| formula | symmetry | case | functional | remark | calculated bandgap energy [eV] | experimental value |
|---|---|---|---|---|---|---|
| rhombohedral ordered In0.5Ga0.5Sb | R-3m, No. 166 | - | LAK | - | 0.00 | In0.5Ga0.5Sb (alloy, F-43m): band gap 0.43 eV |
| CuInSn6 | R-3 | -2.4% uniaxial strain along [1-100] | hybrid DFT (HSE06) | - | 0.00 | - |
| orthorhombic VWNb2S8 | Cmmm, No. 65 | - | hybrid DFT (HSE06) | - | 0.00 | - |
| rhombohedral BiCuRb2Cs3Sb | R3m, No. 160 | - | LC-ωPBE | - | 5.33 | - |
| monoclinic SiF4 | C2/c, No. 15 | - | M11 | - | 16.29 | - |
| trigonal RaSb2O6 | P-31m, No. 162 | - | r2SCANh | - | 4.41 | - |
| cubic BiTiBaNaO6 | F-43m, No. 216 | - | GW (G0W0 from PBE) | - | 2.43 | - |
| hexagonal Ru3YB2 | P6/mmm, No. 191 | cell parameters taken from URu3B2 | MS-B86bl | - | 0.00 | unstrained Ru3YB2 (P6/mmm): band gap 0 eV (a metal, no gap) |
| trigonal Al2Cr3NbC2 | P3m1, No. 156 | biaxially strained by -2% in the (0001) plane | HISS | - | 0.00 | - |
| orthorhombic Ir3Ru2NiBa3As6 | F222, No. 22 | biaxially strained by -1.2% in the (100) plane | hybrid DFT (HSE06) | - | 0.00 | - |
| Cu6GaSb | Pmm2 | - | DFT (PBEsol) | - | 0.00 | - |
| HfVS3Te | P3m1 | - | vdW-DF-C09 | - | 0.00 | - |
| rhombohedral ordered Hg0.25Cd0.75Se0.5Te0.5 | R3m, No. 160 | (10-10)-plane biaxial strain: -3%, cell clamped out of plane | hybrid DFT (HSE06) | - | 0.69 | - |
| rhombohedral Pd4MgO8 | R-3m, No. 166 | under +3.6% shear between [11-20] and [1-100] | hybrid DFT (HSE06) | doubtful | 1.13 | - |
| orthorhombic SnCu2BaS4 | I222, No. 23 | at a pressure of 1 GPa | hybrid DFT (HSE06) | - | 1.94 | SnCu2BaS4 (trigonal, P31) at ambient pressure: band gap 1.96 eV |
| tetragonal Al3CoNi2 | P4/mmm, No. 123 | - | hybrid DFT (HSE06) | - | 0.00 | - |
| cubic Xe | Im-3m, No. 229 | at a pressure of 0.5 GPa | HSE06+D3 | - | 7.40 | Xe (solid) at ambient pressure: band gap 9.3 eV (at normal density) |
| rhombohedral BiCd2AcO6 | R3, No. 146 | biaxially strained by -1.2% in the (0001) plane | MGGAC | - | 1.78 | - |
| orthorhombic Al6MoNb | Cmmm, No. 65 | - | hybrid DFT (HSE06) | - | 0.00 | - |
| Na2Sc2As2O | I4/mmm | +3.6% uniaxial strain along [001], other dimensions held | hybrid DFT (HSE06) | doubtful | 0.28 | - |
| CuAgHgSnTe4 | I-4 | +1.5% biaxial strain in the (001) plane | hybrid DFT (HSE06) | - | 0.16 | - |
| monoclinic Ru2Sr2CP2 | C2/m, No. 12 | - | optB88-vdW | - | 0.00 | - |
| rhombohedral CsI3 | R-3m, No. 166 | - | HLE17 | - | 2.13 | CsI3 (Pnma): band gap 1.79 eV (single crystal) |
| triclinic C10H16N2Se2 | P-1, No. 2 | at a pressure of 1 GPa | DFT (LDA) | - | 2.42 | - |